Simulation summary

According to r²SCAN+rVV10, indium tantalate (space group C2/m) has a mean atomic volume of 14.1 Å^3/atom. As measured, InTaO4 (P2/c) has a volume of 11.98 Å³/atom (diffraction).
At the HSE06+D3(BJ) level, ordered KGaS$_{1.5}$Te$_{0.5}$ (space group P3m1) (at p = 1 GPa) shows a calculated band-gap energy of 0.00 eV.
According to DFT-PBEsol, Be2Zn2SeTe3 (space group Cm) has a lowest zone-center optical phonon frequency (negative if imaginary) of 48.85 cm⁻¹, an average ε$_∞$ of 7.992 and a n$_∞$ (orientational average) of 2.827.
According to PET-OMAD-S (machine-learned potential), SiO2 (space group C2221) (at 2 GPa) has a mean atomic volume of 13.9 Å^3/atom. Measurements on SiO2 (C2221) at ambient pressure find a volume of 15.08 Å³/atom (diffraction).
At the r²SCAN+D3(BJ) level, ordered MgSn$_{0.5}$Ge$_{0.5}$O$_3$ (space group C2/m) shows a mean atomic volume of 9.9 Å^3/atom.
At the TASK level, barium thiosilicate (space group Ama2) (remark: doubtful) shows a CBM effective mass of 0.69 m_0.
At the rVV10 level, ordered In$_{0.5}$Ga$_{0.5}$S$_{0.75}$Se$_{0.25}$ (space group P3m1) shows a hole effective mass (harmonic mean over directions) of 0.311 m_0, a Voigt–Reuss–Hill shear modulus of 16.09 GPa, a Hill Young's modulus E$_H$ of 41.26 GPa, a C11 of 79.00 GPa and a C12 of 24.94 GPa.
At the DFT (r2SCAN) level, GaBP$_2$ (space group P3m1) ((0001) plane strained biaxially by +3%) shows a total energy per atom referenced to zero strain of 22.09 meV per atom and a mean in-plane stress (negative in compression) of 7.064 GPa.
According to MS-B86bl, Zr$_4$AlAsN$_2$ (space group P-6m2) has an enthalpy of formation of -1.21 eV/atom.
According to SevenNet-0 (machine-learned potential), Mo$_5$IrAl$_2$ (space group P-4m2) has a C44 of 50.85 GPa, a Poisson's ratio ν$_H$ in the Hill approximation of 0.364, a longitudinal wave speed c$_L$ in a polycrystal of 5.985 km s⁻¹, a transverse acoustic velocity v$_T$ in polycrystalline form of 2.764 km s⁻¹ and a θ$_D$ from elastic constants of 374.0 K.
According to sX-LDA, MgZn$_4$HgO$_6$ (space group C2) (remark: doubtful: it includes the strain energy of another functional's geometry) has a ΔE$_{mix}$ vs. C2/m Mg$_5$HgO$_6$ and C2/m Zn$_5$HgO$_6$ of 0.170 meV per atom.
According to SOGGA, BaMgF$_2$ (space group R-3m) has a B$_0$ of 45 GPa.
At the HISS level, Hg5S2SeTe2 (space group C2/m) shows a mean atomic volume of 24.8 Å^3/atom.
According to DFT (LDA), IrAsTe (space group Pmn2$_1$) ((100) plane strained biaxially by +2%) has a mean atomic volume of 20.8 Å^3/atom.
At the PET-MAD-S 1.6 (machine-learned potential) level, RuCuGa$_2$ (space group P4/mmm) shows a C44 of 95.56 GPa, a Poisson's ratio ν$_H$ in the Hill approximation of 0.358, a longitudinal wave speed c$_L$ in a polycrystal of 4.789 km s⁻¹, a transverse acoustic velocity v$_T$ in polycrystalline form of 2.251 km s⁻¹ and a θ$_D$ from elastic constants of 318.9 K.
According to PET-OMAD-S (machine-learned potential), rutile-type iridium oxide (+1% [100] uniaxial strain) has a total energy per atom referenced to zero strain of 0.261 meV per atom and a uniaxial stress (tension positive) of 0.836 GPa.
At the HSE06+D3(BJ) level, BaGa$_2$H$_6$ (space group R3m) shows a CBM effective mass of 0.89 m_0.
According to PET-MAD-S 1.6 (machine-learned potential), HfPdZn$_4$ (space group P4/mmm) has an enthalpy of formation of -0.30 eV/atom.
According to DFT-PBEsol, Ta$_3$Ga$_2$B$_2$ (space group Immm) has a calculated band-gap energy of 0.00 eV.
At the rSCAN level, Ag3Ga (space group Pm-3m) (-0.8% biaxial strain in the (111) plane) shows a density of electronic states g(E) within roughly 0.2 eV on either side of the Fermi level of 0.300 states/eV per atom and an average electron speed at the Fermi level of 11.93 10⁵ m/s.
At the PET-OMAD-S+D3(BJ) (machine-learned potential) level, ordered AgInSe$_{1.5}$Te$_{0.5}$ (space group C2) shows an enthalpy of formation of -0.23 eV/atom.
At the HSE03 level, PtIr$_2$Cu$_3$ (space group P-6m2) shows a density of electronic states g(E) within roughly 0.2 eV on either side of the Fermi level of 0.668 states/eV per atom.
According to DFT (r2SCAN), CuCd (space group Pnma) (lattice fixed to that of PdCd) has a density of electronic states g(E) within roughly 0.2 eV on either side of the Fermi level of 0.306 states/eV per atom.
At the DFT (r2SCAN) level, Ba2HfZrSi2O10 (space group P-1) shows a calculated band-gap energy of 4.92 eV.
According to DFT-PBEsol, NbV$_3$Ni$_8$ (space group Immm) ((001) plane strained biaxially by +0.5%) has a lowest zone-center optical phonon frequency (negative if imaginary) of -75.44 cm⁻¹.
According to hybrid DFT (HSE06), HfZrS2Te2 (space group P-3m1) (+1% biaxial strain in the (0001) plane) has a density of electronic states g(E) within roughly 0.2 eV on either side of the Fermi level of 0.229 states/eV per atom.
According to DFT (r2SCAN), LaPd$_4$Al$_3$ (space group R-3m) has a density of electronic states g(E) within roughly 0.2 eV on either side of the Fermi level of 0.471 states/eV per atom.
According to DFT-PBEsol, LaZnSi (space group I-4m2) (lattice fixed to that of LaAuSi) has a resistivity ρ at 300 K of 113.1 uOhm cm.
At the DFT (r2SCAN) level, Mo$_2$RhCu (space group Pmmm) shows a calculated density of 10.60 g/cm^3, an average nearest-neighbor distance of 2.618 Å, an a of 2.682 Å, a unit cell dimension b of 3.969 Å, a c-axis length of 5.273 Å and a mean distance d$_{avg}$ of the 12 nearest atoms from the Cu site of 2.703 Å.
According to hybrid DFT (HSE06), ordered Sc$_{0.6}$Al$_{0.4}$N (space group R-3m) (+3% biaxial (0001) strain at constant perpendicular cell length) (remark: without LO-TO splitting) has a top zone-centre optical mode of 728 cm⁻¹.
At the SevenNet-l3i5+D3(BJ) (machine-learned potential) level, stannite-type Cu$_2$CdSiTe$_4$ ((110) plane strained biaxially by +3%) shows a total energy per atom referenced to zero strain of 13.16 meV per atom and a mean in-plane stress (negative in compression) of 2.507 GPa.
According to DFT (r2SCAN), Hg6ZnS2Se5 (space group R3m) has a calculated density of 7.449 g/cm^3, an average nearest-neighbor distance of 2.578 Å, an a of 4.260 Å, a c-axis length of 73.53 Å and a mean distance d$_{avg}$ of the 4 nearest atoms from the Hg site of 2.632 Å.